Computed values

Formula	Symmetry	System	Theory	Remark	Result	observed
Sr2Rh3CuGa4	P-4m2, No. 115	neutral rhodium on the gallium site (site 3 of 3), relative to the pure elements, supercell of 30 atoms	PBEsol	-	E_form 1.5 eV	-
rutile MgF2	P42/mnm	(110) surface, 13.1 Å film	r2SCAN	-	valence band maximum below the vacuum level 9.4 eV	-
SrBi2O4	C2/m	Zr substituting for Bi (site 2 of 2), 1 in 8	r2SCAN	-	total spin moment m_s of the cell 1 μ_B	-
CrCu7	Fm-3m	V substituting for Cr, 1 in 4	PBEsol	-	density of electronic states g(E) within roughly 0.4 eV on either side of the Fermi level 0.452 states/eV per atom; spin polarization around the Fermi energy 12.23 %; total spin moment m_s of the cell 14.88 μ_B; highest spin magnetic moment among all atomic sites 3.264 μ_B	-
RhAuSn2	P-3m1	Ni substituting for Rh, 1 in 9	PET-OMat-S (machine-learned potential)	-	energy of substitution 0.6 eV	-
Bi2S2Se	-	sheet	LDA	-	EA 5.6 eV	-
MnBiVO5	P-1, No. 2	substitutional tungsten impurity at the vanadium site, 1 out of 4	HSE06	-	computed maximum gap around the Fermi energy 2.307 eV; computed occupied-unoccupied gap 2.307 eV; total spin moment m_s of the cell 1 μ_B; highest spin magnetic moment among all atomic sites 4.395 μ_B	undoped MnBiVO5 (P-1): band gap = 1.8 eV (powder, diffuse reflectance)
chalcopyrite ZnSnAs2	-	substitutional rhodium impurity at the zinc site, 1 out of 8	optB88-vdW	doubtful: it includes the strain energy of another functional's geometry	energy of substitution 0.8 eV	-
Mn3Pd4Zn	I4/mmm	neutral Mn vacancy (next to 4 Mn and 8 Pd), 32-atom cell	r2SCAN	-	average displacement of first-nearest-neighbor atoms away from the defect site -0.040 Å; maximum host-atom displacement Δr_max 0.113 Å	-
Nb6Ni7	-	(10-11) thin film, about 8 Å thick, with tantalum in place of the outermost niobium	PBEsol	-	mean nearest-neighbour distance 2.489 Å; out-of-plane distance between the outermost atoms 7.416 Å; shortest interatomic distance between a substituted site and the remainder of the film 2.504 Å	-
MgIrZn2	I4/mmm, No. 139	(100) slab, thickness t = 7.6 Å	r²SCAN+SOC	doubtful: it includes the strain energy of another functional's geometry	surface energy γ 1.6 J m⁻²	-
YSc2Cu	-	(110) film, about 8 Å thick (on the ordered crystal's own axes), with Hf for the outermost Sc	PBEsol	-	mean nearest-neighbour distance 2.674 Å; out-of-plane distance between the outermost atoms 6.859 Å; shortest interatomic distance between a substituted site and the remainder of the film 2.604 Å	-
Mg4VO5	I4/m	(001) surface, 6.4 Å film	HSE06	not the ground state	computed band gap 1.5 eV	-
MgScZr	P4/nmm, No. 129	-	PET-OMat-S (machine-learned potential)	without LO-TO splitting	highest Γ-point phonon frequency 248 1/cm	-
Fr2PtH2	I4/mmm, No. 139	-	MS-PBEl	-	computed band gap 1.4 eV	-
Ti2Mo2Se7Te	Pm	-	r²SCAN+rVV10	-	V/N 22 Å³ per atom	-